First-principles data

We ran LDA on lithium orthotantalate (Li3TaO4) (space group C2/m, No. 12) (remark: doubtful: it includes the strain energy of another functional's geometry) and found that its energy of formation is -2.8 eV per atom. We ran r²SCAN on EuHBr (space group P4/nmm) and found that its shear modulus (Hill average) is 23.77 GPa, its Young's modulus (Hill average) is 58.95 GPa, its elastic constant C11 is 76.64 GPa and its elastic constant C12 is 24.35 GPa. We ran HSE on Si at the Al position (next to 3 Sb and 1 Se) in Al5Sb3Se3 (space group Pmm2, No. 25) (Si doping level: 3.33%) and found that its calculated widest gap near the Fermi level is 1.419 eV and its calculated gap between filled and empty levels is 0.000 eV. We ran mBJ on Au at the Mg position (site 2 of 2) in β-magnesium molybdate (space group C2/m, No. 12) (site fraction 1/4) and found that its calculated widest gap near the Fermi level is 1.425 eV and its calculated gap between filled and empty levels is 1.425 eV. When MgMoO4 (C2/m) is measured, the optical gap is 4.97 eV (the energy at which the edge's Urbach tails converge, from 100 to 500 K, by optical absorption, on a single crystal). We ran SOGGA on the (001) facet of LaIrIn4 (space group Pmma, No. 51) (14.9 Å thick layer) and found that its density of states within about 0.2 eV of the Fermi level is 0.434 states/eV per atom. When the (110) surface of Ta5W (space group P4/mmm) (9.2 Å film) is calculated with GGA-PBEsol, the work function is 4.8 eV. We ran HSE on a neutral C-site vacancy (site 7 of 8) in Hf5Ti3C8 (space group P1, No. 1) (48-atom cell, chemical potentials of the pure elements) (remark: doubtful: it includes the strain energy of another functional's geometry) and found that its defect formation energy is 0.6 eV. When tin (Sn) (space group Cmcm, No. 63) is calculated with GGA-PBEsol, the density is 5.235 g/cm³, the mean distance to the nearest neighbour is 2.818 Å, the lattice constant a is 4.622 Å, the lattice constant b is 12.84 Å, the lattice constant c is 15.23 Å and the mean distance from Sn to its 4 nearest neighbours is 2.836 Å. Experiment gives Sn (white tin (β, body-centred tetragonal), I41/amd) a density of 7.3 g/cm³. When the (0001) facet of MgPt3Ga3 (space group R-3, No. 148) (11.5 Å thick layer) is calculated with r2SCAN+SOC, the work function is 3.8 eV. We ran PBEsol+DMFT on HfNb2MoC4 (space group C2/m, No. 12) and found that its largest lasting moment of a d shell in the paramagnet is 0.120 μB, its largest instantaneous moment of a d shell is 1.741 μB and its mass enhancement of the quasiparticles is 1.073. When the (100) facet of BaGa2Ge2 (space group I4/mmm, No. 139) (4.5 Å thick layer) is calculated with HSE12s (remark: doubtful: it includes the strain energy of another functional's geometry), the surface energy is 0.6 J/m². We ran HISS+SOC on a two-dimensional structure of HfSeHBr (space group R3m, No. 160) (number of layers: 2) and found that its mean electron mass is 1.42 electron masses. When the (010) facet of β-boron oxide (6.9 Å thick layer) is calculated with GAM, the calculated band gap is 6.8 eV. In experiments on bulk B2O3 (phase not stated), the band gap is 9.0 eV. We ran MACE-MPA-0 (machine-learned potential) on BeSnPSb (space group Cc, No. 9) and found that its volume is 24 Å³ per atom. We ran r²SCAN on Si substituting for B (site 1 of 2) in MnB4O7 (space group Cmcm) (1 in 16) and found that its net spin moment of the cell is 19 μB and its largest spin moment on one atom is 4.376 μB. We ran r²SCAN on Ir2Co5 (space group R-3m, No. 166) and found that its density of states within about 0.4 eV of the Fermi level is 0.957 states/eV per atom, its spin polarisation near the Fermi level is -57.25 % and its largest spin moment on one atom is 1.977 μB. We ran LDA on Zn3Cd5SeTe7 (space group Pmm2, No. 25) (remark: doubtful: it includes the strain energy of another functional's geometry) and found that its energy of formation is -0.3 eV per atom. We ran TM on a neutral I vacancy (site 1 of 2) in CsAuI4O12 (space group C2) (36-atom cell, from the pure elements) (remark: doubtful: it includes the strain energy of another functional's geometry) and found that its defect formation energy is 3.9 eV. We ran LDA on a neutral Pd-site vacancy in Ti2PdSi2 (space group P4/mbm, No. 127) (30-atom cell, chemical potentials of the pure elements) (remark: doubtful: it includes the strain energy of another functional's geometry) and found that its defect formation energy is 3.3 eV. We ran HLE17 on the (11-20) facet of InBiSe2 (space group R3m, No. 160) (4.2 Å thick layer) and found that its calculated smallest direct gap is 2.148 eV. We ran r²SCAN on Ta4CoSi (space group P4/mcc) and found that its energy of formation is -0.4 eV per atom. When the (11-20) facet of YMn2Si (space group R3m, No. 160) (5.8 Å thick layer) is calculated with r²SCAN (remark: doubtful), the net moment is 0.8 μB per atom. We ran r²SCAN on BaSrGe2N4 (space group I-4, No. 82) and found that its hole mass (harmonic mean over directions) is 1.026 m_e, its shear modulus (Hill average) is 54.04 GPa, its Young's modulus (Hill average) is 140.7 GPa, its elastic constant C11 is 246.9 GPa, its elastic constant C12 is 74.52 GPa and its elastic constant C13 is 90.01 GPa. When Se at the As position in rock-salt indium arsenide (space group Fm-3m, No. 225) (site fraction 1/16) is calculated with r²SCAN (remark: doubtful), the density of states within about 0.4 eV of the Fermi level is 0.498 states/eV per atom. When Mg6W3O14N (space group Cm, No. 8) (closely spaced dopants) is calculated with vdW-DF2 (remark: doubtful: it includes the strain energy of another functional's geometry), the interaction energy of the pair (negative for attraction) is -1.958 eV. We ran r2SCAN+D3(BJ) on a neutral Nb interstitial in TaNb2MoS8 (space group P-6m2) (48-atom cell, from the pure elements) (remark: doubtful) and found that its defect formation energy is -2.4 eV. We ran BEEF-vdW on In2Ga2Te3S3 (space group Cm, No. 8) and found that its energy of formation is -0.4 eV per atom. We ran LDA on a Zr substitutional in molybdenum (Mo) (site fraction 1/32) and found that its density of states within about 0.4 eV of the Fermi level is 0.632 states/eV per atom. We ran GGA-PBEsol on a neutral La vacancy (next to 2 Ge and 1 In) in La4InGe (space group P21/m) (24-atom cell) and found that its density of states within about 0.4 eV of the Fermi level is 1.086 states/eV per atom. When a slab cut parallel to the (010) plane of ScBiS2 (thickness ≈ 7 Å, indexed as {11-20} in the underlying hexagonal cell) is calculated with v2-sregTM (remark: doubtful: the gap is so narrow that the bands may be crossed or inverted), the calculated smallest direct gap is 0.336 eV. We ran SCAN on I at the S position in La3Se2S (space group P-3m1, No. 164) (site fraction 1/4) and found that its density of states within about 0.4 eV of the Fermi level is 0.567 states/eV per atom. When a neutral Cu-on-Ge antisite in Cu2GeSTe2 (space group Cm) (30-atom cell) is calculated with HSE, the density of states within about 0.4 eV of the Fermi level is 0.322 states/eV per atom.